Calculated properties

## Cs2BrI (P4/mmm), (110) surface, 9.3 Å film
PBE+SOC results
electron affinity: 1.5 eV

## IrCoGeSi (P21, #4), neutral vacant silicon site, 32-atom cell, from the pure elements
GGA-PBEsol results
defect formation energy: 1.8 eV

## boron nitride (BN) (P-6m2, #187), two-dimensional crystal, 2 layers
rVV10 results
remark: doubtful
ionization potential: 5.9 eV

## GaAlO3 (R32, #155)
GGA-PBEsol results
remark: doubtful: it includes the strain energy of another functional's geometry
energy of formation: -2.5 eV per atom

## PbSn4SeTe4 (I4mm, #107)
r²SCAN results
remark: doubtful: it includes the strain energy of another functional's geometry
energy of formation: -0.3 eV per atom

## yttrium niobate (YNbO4) (P2/c, #13), (001) face, 10.5 Å film
r²SCAN results
remark: doubtful: it includes the strain energy of another functional's geometry
surface energy: 1.0 J/m²

## B1 calcium selenide, (110) face, 6.3 Å film
revTPSS results
surface energy: 0.9 J/m²

## MgZnO2 (P4/mmm), Li substituting for Zn, under -1.5% of biaxial strain in the (001) plane, 1 in 8
GGA-PBEsol results
calculated widest gap near the Fermi level: 2.177 eV
calculated gap between filled and empty levels: 0.000 eV
lab value: MgZnO2 (alloy, P63mc): band gap 4.5 eV (film)

## L12 Fe3Ge, (111) face, 10.5 Å film
LDA results
work function: 5.0 eV

## Sc4PdPt3Sb4 (P-43m, #215)
GGA-PBE results
mean electron mass: 0.97 electron masses

## LiTlGe (P63mc, #186)
MACE-MPA-0 (machine-learned potential) results
remark: without LO-TO splitting
top optical phonon: 183 cm⁻¹

## RuIrO4 (Cmmm, #65), neutral ruthenium-on-iridium antisite defect, under -1.5% of biaxial strain in the (100) plane ({110} on the underlying tetragonal axes), 24-atom cell, from the pure elements
GGA-PBEsol results
remark: doubtful
defect formation energy: -0.8 eV

## MnFe3 (R-3m, #166)
GGA-PBEsol results
density of states within about 0.4 eV of the Fermi level: 1.206 states/eV per atom
spin polarisation near the Fermi level: 43.02 %
largest spin moment on one atom: 1.991 μB

## AlIn3Ga4As8 (P3m1, #156)
PET-MAD-S 1.6 (machine-learned potential) results
shear modulus (Hill average): 33.79 GPa
Young's modulus (Hill average): 85.40 GPa
elastic constant C11: 107.7 GPa
elastic constant C12: 41.49 GPa
elastic constant C13: 27.66 GPa
elastic constant C33: 133.7 GPa

## AlBSb2 (R3m, #160), (11-20) face, 6.0 Å film
WC results
remark: doubtful: it includes the strain energy of another functional's geometry
surface energy: 0.5 J/m²

## ZnCdSn2O6 (R3, #146)
GGA-PBE results
hole mass (harmonic mean over directions): 2.585 m_e

## titania (TiO2) (Pnma, #62)
PET-MAD-S 1.6 (machine-learned potential) results
volume: 16 Å³ per atom
lab value: TiO2 (P42/mnm): volume 10.39 Å³/atom (300 K, diffraction)

## K6Au2Si5Ge3 (Pm)
r²SCAN results
volume: 30 Å³ per atom

## MgCd2O3 (Cm, #8)
GGA-PBEsol results
mean distance from Cd to its 4 nearest neighbours: 2.195 Å

## In3GaSe3S (Pm), sheet, 1 layer
LDA results
remark: doubtful: it includes the strain energy of another functional's geometry
energy of formation: -0.5 eV per atom

## Ag2CdSn (P21/m, #11), (010) face, 9.6 Å film
GGA-PBE results
remark: doubtful
density of states within about 0.2 eV of the Fermi level: 0.373 states/eV per atom

## magnesia (MgO), (001)-oriented slab, about 10 Å thick
optB86b-vdW results
electron affinity: 1.9 eV

## WSSe (R3m, #160), two-dimensional crystal, 3 layers
HSE06@PBE results
remark: doubtful
electron affinity: 4.8 eV

## GeSeS (I212121)
PET-OMat-S (machine-learned potential) results
volume: 28 Å³ per atom